First-principles data

ordered WGe0.5Si1.5 [Immm, #71] by LDA (remark: doubtful: it includes the strain energy of another functional's geometry) → ΔEf -0.30 eV per atom
InSnBr3 (indium tin bromide) [R3c, #161], (11-20) surface plane, 8.0 Å thick film by r2SCAN → ionization potential (IP) 5.88 eV
PbCN2 [Pnma, #62], sheet, 1 layer thick by LDA → EA 2.39 eV
Y3Al2 intermetallic [P4/mbm, #127], neutral Al vacancy (V_{Al}), cell size N_atoms = 30 by r²SCAN+D3(BJ)-ATM → N(E) within ~0.4 eV of EF 1.075 states/eV per atom
2H-MoSe2 [P6_3/mmc, #194], Sn-on-Mo substitution (Sn_{Mo}), 1 in every 8 substituted by PBEsol (remark: doubtful: the moment doesn't fit the electron count, so bands are partly filled on this k-mesh) → net μ_spin per cell 1.25 Bohr magnetons, maximum site-projected spin moment 0.328 Bohr magnetons
Ti3VO8 (titanium vanadium oxide) [Immm, #71] by HSE06 → computed band gap 2.34 eV
Nb4CoRh3 intermetallic [Fmm2, #42] by r²SCAN+rVV10 → ΔEf -0.28 eV per atom
wolframite-type MgMoO4 [P2/c, #13], Ca-on-Mg substitution (Ca_{Mg}), 1 in every 4 substituted by PBEsol → computed width of the largest electronic gap close to EF 2.667 eV, computed energy gap between occupied and unoccupied states 2.667 eV [experiment: MgMoO4 (C2/m): optical gap 4.97 eV (the energy at which the edge's Urbach tails converge, from 100 to 500 K, by optical absorption, on a single crystal)]